HSE gives kesterite copper zinc tin sulfide a computed minimum direct energy gap of 1.43 eV. r2SCAN+D4 predicts that Cs₂Ag₂TiS₄ (No. 132) has a lattice parameter a of 6.026 Å and a c-axis lattice parameter of 13.704 Å. In the lab, it shows a = 6.024, c = 13.566 Å (153 K, X-ray diffraction). vdW-DF-cx gives cerium monosulfide (No. 225) a Ce spin moment of 0.00 Bohr magnetons. Experiment gives it an ordered moment of 0.57 μB (for Ce). r2SCANh predicts that defect chalcopyrite cadmium gallium sulfide (No. 82) has a computed minimum direct energy gap of 3.35 eV. As measured, it has a smallest direct gap of 3.25 eV (thiogallate, 300 K, forbidden transition, optical). r2SCAN0 gives LaIn3 (Pm-3m) a volume per atom of 26.9 Å³/atom. AM05 predicts that Rb (Im-3m) has a lattice parameter a of 5.675 Å. When it is measured, a = 5.59 Å (bcc). revPBE+D3 gives CeIr2 (Fd-3m) a formation energy from the elements of -0.70 eV per atom. BEEF-vdW gives forsterite (Mg2SiO4) (Pnma) an elastic modulus C33 of 298 GPa, an elastic modulus C44 of 75.6 GPa and an elastic modulus C66 of 62.1 GPa.